{"compound": "NiPtSi", "space_group": "F-43m", "system": "at 20 GPa", "method": "revPBE", "average volume per atom [Å3/atom]": 13.6}
{"compound": "barium stannate", "space_group": "R32", "method": "MACE-MPA-0 (machine-learned potential)", "average volume per atom [Å3/atom]": 16.7, "lab value": "BaSnO3 (Pm-3m): volume = 13.87 Å³/atom (diffraction)"}
{"compound": "germanium antimonide", "space_group": "Fm-3m", "system": "+2% biaxial strain in the (001) plane", "method": "PBE", "average volume per atom [Å3/atom]": 25.5}
{"compound": "Cu4SrAs2", "space_group": "R-3m", "system": "-2% biaxial strain in the (0001) plane", "method": "PBEsol", "average volume per atom [Å3/atom]": 16.1, "lab value": "unstrained Cu4SrAs2 (R-3m): volume = 17.08 Å³/atom (diffraction)"}
{"compound": "SnCdO2", "space_group": "P4mm", "system": "at 1.5 GPa", "method": "LDA", "average volume per atom [Å3/atom]": 15.4}
{"compound": "Fe2NiB", "space_group": "I-4", "system": "+0.5% biaxial strain in the (001) plane", "method": "SevenNet-l3i5 (machine-learned potential)", "average volume per atom [Å3/atom]": 9.6}
{"compound": "Al2B3N4As", "space_group": "Cm", "system": "at 4.5 GPa", "method": "rev-vdW-DF2", "average volume per atom [Å3/atom]": 10.9}
{"compound": "Ru2LaKO6", "space_group": "P4/mmm", "method": "PBEsol", "average volume per atom [Å3/atom]": 11.9}
{"compound": "PdNi3GeSi", "space_group": "Pmma", "system": "at 6 GPa", "method": "PBE", "average volume per atom [Å3/atom]": 12.2}
{"compound": "NbTi4C2N3", "space_group": "R3m", "method": "GFN1-xTB (tight binding)", "average volume per atom [Å3/atom]": 8.9}
{"compound": "HfSi2O6", "space_group": "C2/c", "method": "PBE", "average volume per atom [Å3/atom]": 13.0}
{"compound": "alpha-Sn", "space_group": "Fd-3m", "method": "PBEsol", "average volume per atom [Å3/atom]": 34.9, "lab value": "volume = 34.19 Å³/atom (diffraction)"}
{"compound": "Cu7InO4", "space_group": "C2/m", "system": "-2% biaxial strain in the (100) plane", "method": "MACE-MPA-0 (machine-learned potential)", "average volume per atom [Å3/atom]": 14.3}
{"compound": "CdHgAsI", "space_group": "R3m", "system": "-1% biaxial strain in the (0001) plane", "method": "PBE", "average volume per atom [Å3/atom]": 37.0}
{"compound": "Ga2InAlS6", "space_group": "R3", "system": "-1.2% biaxial strain in the (0001) plane", "method": "PBEsol", "average volume per atom [Å3/atom]": 18.5}
{"compound": "ε-Ag3Sn", "space_group": "Pmmn", "method": "PBEsol", "average volume per atom [Å3/atom]": 18.2, "lab value": "volume = 18.49 Å³/atom (diffraction)"}
{"compound": "Al2GaP3", "space_group": "Cm", "method": "GFN1-xTB (tight binding)", "average volume per atom [Å3/atom]": 21.8}
{"compound": "SnSiGe2", "space_group": "Cm", "system": "+2% biaxial strain in the (001) plane", "method": "r2SCAN", "average volume per atom [Å3/atom]": 25.4}
{"compound": "zirconium titanate", "space_group": "Cmmm", "system": "+0.8% biaxial strain in the (100) plane", "method": "LDA", "average volume per atom [Å3/atom]": 11.4}
{"compound": "AgAl", "space_group": "C2/m", "system": "+1% biaxial strain in the (100) plane", "method": "PBE", "average volume per atom [Å3/atom]": 17.0, "lab value": "unstrained AgAl (R-3m): volume = 17.18 Å³/atom (diffraction)"}
{"compound": "manganese orthotellurate", "space_group": "R-3", "system": "-0.75% biaxial strain in the (11-20) plane", "method": "r2SCAN", "remark": "not the ground state", "average volume per atom [Å3/atom]": 12.0, "lab value": "unstrained Mn3TeO6 (R-3): volume = 12.11 Å³/atom (293 K, diffraction)"}
{"compound": "rhombohedral bismuth ferrite", "space_group": "R3c", "system": "-1.6% uniaxial strain along [0001]", "method": "PBE", "remark": "not the ground state", "average volume per atom [Å3/atom]": 12.2, "lab value": "unstrained BiFeO3 (R3c): volume = 12.40 Å³/atom (10 K, diffraction)"}
{"compound": "platinum silicide", "space_group": "Pm-3m", "method": "PBE", "average volume per atom [Å3/atom]": 14.6, "lab value": "PtSi (Pnma): volume = 14.95 Å³/atom (diffraction)"}
{"compound": "SnGeSi", "space_group": "P-3m1", "system": "-0.75% uniaxial strain along [11-20]", "method": "GFN1-xTB (tight binding)", "average volume per atom [Å3/atom]": 25.9}